When the cesium potassium yttrium chloride Cs₂KYCl₆ (Fm3̄m) is calculated with DFT-PBEsol, the volume is 34.0 Å3/atom.

We ran DFT-r2SCAN on the lithium aluminum gallium iodide Li₂AlGaI₈ (C2) (-0.75% uniaxial strain along [001]) and found that its volume is 41.1 Å3/atom.

We ran Stillinger-Weber (force field) on ordered ZnS₀.₂₅Se₀.₇₅ (I4̄2m) (+2% uniaxial strain along [001]) and found that its volume is 22.2 Å3/atom.

When Ru2Ge3 (P-4c2) (-1.5% biaxial strain in the (001) plane) is calculated with DFT-HSE06, the volume is 14.8 Å3/atom. In the lab, unstrained Ru2Ge3 (P-4c2) shows a volume of 14.76 Å³/atom (diffraction).

We ran GFN1-xTB (tight binding) on Al₃InNP₂As (Pm) and found that its volume is 19.9 Å3/atom.

We ran r2SCAN+rVV10 on intermetallic Ta₅Fe (P4/mmm) and found that its volume is 16.7 Å3/atom.

When intermetallic Ti₃Mg₂ (R3̄m) (-2.4% biaxial strain in the (0001) plane) is calculated with DFT-PBEsol, the volume is 17.7 Å3/atom.

We ran MACE-MPA-0 (machine-learned potential) on SrB₂ZrS₃O₃ (P1) and found that its volume is 16.7 Å3/atom.

We ran PBEsol+D3(BJ) on Cd2ZnSeTe2 (Cmc21) and found that its volume is 28.6 Å3/atom.

We ran GAM on the tin indium oxide Sn₃InO (Pm3̄m) (+1% biaxial strain in the (001) plane) and found that its volume is 24.6 Å3/atom.

We ran PET-OMAD-S (machine-learned potential) on intermetallic Y₂AuIn (P4/mmm) and found that its volume is 24.0 Å3/atom.

We ran GFN1-xTB (tight binding) on alpha-Sn (Fd-3m) (-1% biaxial strain in the (111) plane) and found that its volume is 34.0 Å3/atom. Measurements on unstrained Sn (Fd-3m) find a volume of 34.19 Å³/atom (diffraction).

We ran DFT-PBEsol on CdSeO4 (Pmn21) and found that its volume is 13.5 Å3/atom.

When LaSeCl (Pnma) is calculated with optB88-vdW, the volume is 25.5 Å3/atom.

When CsRbCaBrI₃ (Imm2) is calculated with DFT-HSE06, the volume is 47.9 Å3/atom.

We ran DFT-HSE06 on intermetallic ScPtNiGa (P6̄m2) and found that its volume is 15.8 Å3/atom.